When Cs$_{2}$SnTeO$_{6}$ (R3, No. 146) is calculated with r2SCAN+D3(BJ), the average high-frequency dielectric constant is 3.032, the directionally averaged long-wavelength refractive index is 1.741 and the birefringence (n$_{e}$ − n$_{o}$) is -0.106. We ran r²SCAN on 15R-SiC (R3m) (at 15 GPa) and found that its average volume per atom is 10 Å³ per atom. In the lab, SiC (P3m1) at ambient pressure shows a volume of 10.33 Å³/atom (diffraction). When antiperovskite Sr$_{3}$SnO (-0.8% uniaxial strain along [001]) is calculated with GGA-PBEsol, the wavenumber of the lowest-lying optical phonon at the Brillouin zone centre (negative if imaginary) is 84.23 1/cm. When HfNbSn (I4/mmm, No. 139) is calculated with r²SCAN, the wavenumber of the lowest-lying optical phonon at the Brillouin zone centre (negative if imaginary) is 68.13 1/cm. When Cs$_{2}$SnBr$_{4}$I$_{2}$ (I4/mmm, No. 139) is calculated with r²SCAN, the average volume per atom is 40 Å³ per atom. We ran LDA on BaSi6N8O (Imm2) (at 9 GPa) and found that its average volume per atom is 11 Å³ per atom. When HfSeH2 (R3m) is calculated with PET-OMAD-S (machine-learned potential), the elastic constant C$_{44}$ is 77.84 GPa, the Poisson's ratio from the Hill-averaged bulk and shear moduli is 0.195, the aggregate compressional wave velocity V$_{P}$ is 5.201 km s⁻¹, the v$_{t}$ (polycrystal) is 3.200 km s⁻¹ and the Debye temperature (elastic) is 464.5 K. When HfZrSnS6 (Cm) is calculated with r2SCAN+D3(BJ), the average volume per atom is 23 Å³ per atom. We ran HSE on CoSi (Immm, No. 71) (on the lattice of RuSi) (remark: doubtful: differences from other cells or methods may come from unequal k-meshes, smearings or other settings; without LO-TO splitting) and found that its highest Γ-point phonon frequency is 436 1/cm. Experiment gives unstrained CoSi (B20 cubic, P213) a highest zone-centre phonon of 423.4 cm⁻¹ (single crystal, 40 K, inelastic neutron scattering). When MoTaV$_{2}$Ge$_{2}$ (P4mm, No. 99) is calculated with SG4, the formation energy per atom is -0.3 eV per atom. When Tl6WO12 (R-3) (on the lattice of La6WO12) is calculated with HSE, the nearest-neighbor distance averaged over all atoms is 2.035 Å and the average nearest-neighbor distance at the 7-coordinate Tl site is 2.497 Å. We ran HSE on Rh$_{2}$FeAl (P4/mmm, No. 123) and found that its bulk modulus B is 213 GPa. When InGaP$_{2}$ (P3m1, No. 156) (-2.25% uniaxial strain along [1-100]) is calculated with r²SCAN, the strain averaged over the two transverse directions is 0.549 %. We ran r²SCAN on HgSnZn2Te4 (C2/m) and found that its electronic DOS in a window of about ±0.2 eV centered on the Fermi energy is 0.200 states/eV per atom. We ran HSE on Sc$_{4}$Au$_{3}$In (R$\bar{3}$m, No. 166) (at 3 GPa) (remark: without LO-TO splitting) and found that its highest Γ-point phonon frequency is 233 1/cm. We ran r²SCAN on Li$_{3}$Cl$_{2}$At (Imm2, No. 44) (-2.4% biaxial strain in the (001) plane) and found that its static dielectric constant κ is 5.